DFT results

Calculations on Au2ZnIn3 (Pn-3m) with PBEsol yield an atomic volume of 21.9 Å3/atom.
With HSE06, we obtain for ordered Au₂Te₀.₅Se₂.₅ (I4/m) (lattice parameters set to Ag₄TeSe₅ values) a calculated band gap of 0.00 eV.
Calculations on CdPd₅AlGa (I4mm) with PET-OMat-S (machine-learned potential) yield a lowest q = 0 optical phonon frequency ν_opt (minus sign if imaginary) of 93.63 cm-1.
With PET-OMat-S (machine-learned potential), we obtain for ordered Ta₂V₃Sn₀.₅Si₀.₅ (P-3m1) a single-crystal elastic constant C44 of 77.59 GPa, a Voigt-Reuss-Hill Poisson ratio ν_VRH of 0.328, a speed of sound (longitudinal, polycrystalline) of 5.118 km s⁻¹, a polycrystalline transverse sound velocity of 2.587 km s⁻¹ and a Debye temperature from elastic constants of 346.4 K.
Calculations on Hf₂Sn₃S₂Se₈ (P3m1) with rev-vdW-DF2 yield a calculated band gap of 0.43 eV.
With PBEsol, we obtain for YAgS₂ (C2/m) an atomic volume of 22.2 Å3/atom.
Calculations on ordered NbWS₃.₅Se₀.₅ (P3m1) ([1-100], [0001] shear strain component = +5.4%) with rev-vdW-DF2 yield a D(E) averaged from about 0.4 eV below to about 0.4 eV above EF of 0.382 states/eV per atom, a strain energy of 1.676 meV atom⁻¹ and a σ_shear of 0.313 GPa.
With PBEsol, we obtain for LiAgAl₂Sn₂Se₈ (Imm2) (+1.5% [001] uniaxial strain, lateral dimensions fixed) a threshold energy for strong absorption (10 per micrometer) of 2.091 eV, a spectral reflectance at 589 nm of 29.53 %, an index of refraction n for 589 nm light of 3.306, an imaginary part of the refractive index at 589 nm of 0.473, an index of refraction n for 193 nm light of 1.603 and an imaginary part of the refractive index at 193 nm of 2.076.
Calculations on NbMn₂Ga (Fm-3m) (nonmagnetic calculation) with AM05 yield a D(E) averaged from about 0.4 eV below to about 0.4 eV above EF of 1.379 states/eV per atom.
With r2SCAN, we obtain for ordered InP₀.₂₅Sb₀.₇₅ (R3m) (under uniaxial strain of -0.75% in the [0001] direction) a lattice parameter a of 4.532 Å, a unit-cell parameter c of 44.06 Å, a density ρ of 5.439 g/cm3, a mean nearest-neighbour distance of 2.726 Å, a shortest P–neighbor distance in the first coordination shell of 2.556 Å and a longest P–neighbour distance in the first coordination sphere of 2.704 Å.
Calculations on In₃Ga₄Sb₃As₄ (R3m) ((10-10) biaxial strain, ε = -1%) with PET-MAD-S 1.6 (machine-learned potential) yield an atomic volume of 27.5 Å3/atom.
Calculations on PICl₆ (P-42₁m) with r²SCAN+D3(BJ) yield a median optical transition energy of 8.354 eV.
Calculations on C₂₄H₁₅BiF₆O₈S₈ (P-1) with LDA yield an enthalpy of formation of -0.52 eV atom⁻¹.
Calculations on cubic K₂SnBr₆ with PET-MAD-S 1.6 (machine-learned potential) yield an enthalpy of formation of -1.48 eV atom⁻¹. As measured, K2SnBr6 (phase not stated) has a formation enthalpy of -1218 kJ/mol, or -1.4026 eV/atom (298 K).
With HSE06, we obtain for L12 ZrIr₃ (Pm-3m) (external pressure of 2 GPa) an atomic volume of 15.2 Å3/atom. In the lab, ZrIr3 (Pm-3m) at ambient pressure shows a volume of 15.29 Å³/atom (diffraction).
With HSE06, we obtain for Al₄CO₄ (Cmc2₁) a lattice parameter a of 5.734 Å, a lattice constant b of 8.552 Å, a unit-cell parameter c of 9.095 Å, a density ρ of 2.740 g/cm3 and a mean nearest-neighbour distance of 1.799 Å. Experiment gives Al4CO4 (Cmc21) a = 5.76, b = 8.537, c = 9.121 Å (diffraction, on the paper's own axes).